We ran r²SCANh on wurtzite-stannite Cu₂CdSiS₄ and found that its volume is 19.1 Å³ per atom. In the lab, it shows a volume of 19.24 Å³/atom (diffraction).